With DFT (LDA), we obtain for ordered Rb0.5K0.5Cl (P4/mmm) ((1,1) superlattice) a B_0 of 28 GPa. In the lab, Rb0.5K0.5Cl (alloy, rock salt, Fm-3m) shows a bulk modulus of 16.9 GPa (300 K, adiabatic, from single-crystal constants, resonance). Calculations on a two-dimensional structure of bismuth telluride (Bi2Te3) (parallel bilayer, Te-on-Bi stacking) with SevenNet-0+D3(BJ) (machine-learned potential) yield an adhesion energy between the two layers of 0.369 J m⁻². Calculations on Y2Fe2CuNi6Pt (P-6m2) ((1,1) superlattice) with DFT-PBEsol yield a volume of 13.9 Å3/atom. Calculations on HfZrNb2N4 (Pmc21) ((2,2) superlattice) with DFT-PBE yield a crystallographic density D_x of 9.413 g/cm^3, a ⟨d_NN⟩ of 2.228 angstrom, an a of 5.562 angstrom, a unit-cell parameter b of 6.120 angstrom, a lattice parameter c of 5.302 angstrom and an average bond length from Zr to its 6 closest atoms of 2.289 angstrom. With revTPSS, we obtain for Ti2PI (P-6m2) a N(E) within ~0.4 eV of E_F of 0.554 states/eV per atom. Calculations on AgAuO (Cmme) with AM05 (remark: doubtful: it relaxed to a cell whose proportions differ from the given one's by over 8%) yield a directional harmonic mean hole mass ⟨1/m_h*⟩⁻¹ of 0.251 m₀. With rev-vdW-DF2, we obtain for a two-dimensional structure of platinum disulfide (PtS2) (2L, θ = 0°, S aligned over a deeper S atom) an ionisation energy of 5.74 eV. Calculations on ordered Si0.5Ge0.5 (Pmma) ((4,4) superlattice) with Tersoff (force field) yield a volume of 21.3 Å3/atom. Calculations on Hg2Zn2Se2TeS (P3m1) (1 + 1 superlattice) with DFT-PBEsol yield an elastic stiffness coefficient c44 of 15.72 GPa, a ν_H of 0.350, a polycrystalline longitudinal sound velocity of 3.389 km s⁻¹, a transverse sound velocity v_t of the polycrystalline aggregate of 1.630 km s⁻¹ and an elastic-constant Debye temperature T_D of 184.3 K. Calculations on Ga2PSb (Cm) with DFT-PBEsol yield an average bond length from Sb to its 4 closest atoms of 2.593 angstrom. Calculations on Ru2NiPtGeSi3 (Pm) ((1,1) superlattice) with rSCAN (remark: doubtful: it includes the strain energy of another functional's geometry) yield a formation energy from the elements of -0.52 eV atom⁻¹. With DFT (LDA), we obtain for Ti2TaNbSi2Ge2 (Pmm2) ((1,1) superlattice) a N(E) within ~0.4 eV of E_F of 0.560 states/eV per atom. With DFT (LDA), we obtain for PdIrCo4Pt2 (P2/m) ((1,1) superlattice) a N(E) within ~0.4 eV of E_F of 1.276 states/eV per atom, a near-E_F spin polarization of -40.53 % and a max. atomic spin moment m_s of 1.857 Bohr magnetons. Calculations on 3C-silver with DFT-PBE yield a volume of 17.8 Å3/atom. When Ag (Fm-3m) is measured, the volume is 17.06 Å³/atom (diffraction). Calculations on a two-dimensional structure of ordered GaTe0.5Se0.5 (parallel bilayer, Se-on-Te stacking) with HSE06@PBE (remark: doubtful) yield an electron affinity (EA) of 3.53 eV. Calculations on NbMo3 (P4/mmm) with DFT (LDA) yield a N(E) within ~0.4 eV of E_F of 0.567 states/eV per atom.